First-principles data

crystal & space group & system & measured & functional & calculated energy band gap [eV] \\
\hline
Sr2LaGaS5 & Pnma & - & - & r2SCAN & 3.03 \\
P3SiY5 & R3m, #160 & - & - & HSE06 & 0.00 \\
Cr(NH3)4O(OH)·2H2O & Cm, #8 & - & - & HSE06 & 3.23 \\
Ba5NiO2 & P-3m1 & - & - & r2SCAN & 0.00 \\
CaFeNbO6Sr & C2/c, #15 & - & - & r²SCANh & 1.95 \\
Zn2BeIn4Te9 (zinc beryllium indium telluride) & C2, #5 & - & - & HSE06 & 1.63 \\
Cs3CoFe3O8 & P1 & - & - & HSE06 & 2.73 \\
Ti2P4TeSe11 & P1 & - & - & r²SCANh & 1.84 \\
NiGe2O5 & P-1 & - & - & HSE06 & 4.22 \\
Pb2Fe2O5 & Pbcn & - & - & HSE06 & 3.59 \\
Au2MoO4 (gold molybdenum oxide) & P2/c, #13 & - & - & r2SCAN & 0.50 \\
In2NbO5 (indium niobium oxide) & Cc, #9 & - & - & r2SCAN & 2.41 \\
Nb3MnP4 & P63/mmc & - & - & r²SCAN+rVV10 & 0.00 \\
CrHf4MnN6Nb2 & P4mm, #99 & - & - & r2SCAN & 0.00 \\
Ca3FeO5 & P63/mmc & - & - & r2SCAN & 0.79 \\
CuGaP (copper gallium phosphide) & Amm2, #38 & nonmagnetic calculation & - & r²SCAN+rVV10 & 0.00 \\
Mg3Al3N5 (magnesium aluminum nitride) & R3m, #160 & - & - & HSE06 & 2.80 \\
GaN5NaScZr2 & R3m, #160 & - & - & HSE06 & 1.29 \\
Zr2S5 & C2/m & - & - & r²SCAN+rVV10 & 1.20 \\
scrutinyite-type O2Sn & - & - & O2Sn (Pbcn): band gap 3.74 eV (film, optical transmission) & r²SCAN+rVV10 & 2.13 \\
EuTa2S6 (europium tantalum sulfide) & C2/c, #15 & - & - & r2SCAN & 0.00 \\
CuGaMoO5 & P-1 & - & - & r²SCAN+rVV10 & 1.05 \\
Mg3MoN4 & C2 & - & - & DD-RSH-CAM with spin-orbit coupling & 2.67 \\
Na2BaMgI6 (sodium barium magnesium iodide) & R3, #146 & - & - & HSE06 & 4.51 \\